DFT results

Task: estimate the r2SCAN+rVV10 result for PtTiSe4 (space group P-3m1, trigonal) (lattice fixed to that of CrPtSe4).
Answer: calculated band-gap energy 0.00 eV

Task: estimate the GW (G0W0@PBE) result for In4AsP3 (space group P-43m, cubic).
Answer: calculated band-gap energy 0.58 eV

Task: estimate the HSE result for an ultrathin sheet of InBi2SbTe6 (biaxially strained in plane by +1%).
Answer: calculated band-gap energy 1.05 eV

Q: What does PBEsol+D3 give for GaIn3TeSe3 (space group Pm, monoclinic) (ε_biax = -2.25% in the (001) plane, all other strains zero)?
A: The calculated band-gap energy is 0.58 eV.

Task: estimate the HSE result for 2H-copper scandium oxide.
Answer: calculated band-gap energy 3.68 eV
In the lab, CuScO2 (3-layer polytype, R-3m) shows an optical gap of 3.88 eV (powder, UV-vis absorption spectra).

Task: estimate the HSE06@PBE result for ZnBeO2 (space group Pmn21, orthorhombic) (under biaxial strain of -2% in the (001) plane).
Answer: calculated band-gap energy 4.12 eV

Q: What does GW (G0W0@PBE) give for antifluorite beryllium carbide (+1.5% [110] uniaxial strain)?
A: The calculated band-gap energy is 1.83 eV.

Task: estimate the PBE+D3 result for SnGeN2 (space group Ima2) (+1% biaxial strain in the (001) plane).
Answer: calculated band-gap energy 0.83 eV

Q: What does GGA-PBEsol give for Sr3ZrTi2O9 (space group P4/mmm) (-1% biaxial strain in the (110) plane)?
A: The calculated band-gap energy is 1.80 eV.

Q: What does SCAN give for GaAg2Tb (space group Fm-3m, cubic) (-2.4% [001] uniaxial strain)?
A: The calculated band-gap energy is 0.00 eV.

Q: What does LDA+SOC give for W3MoS4Te4 (space group P3m1) (-1% biaxial strain in the (0001) plane)?
A: The calculated band-gap energy is 0.00 eV.

Task: estimate the DFT-LDA result for AlInCu2O4 (space group Imm2, orthorhombic) (ε_biax = -3% in the (100) plane, all other strains zero).
Answer: calculated band-gap energy 1.33 eV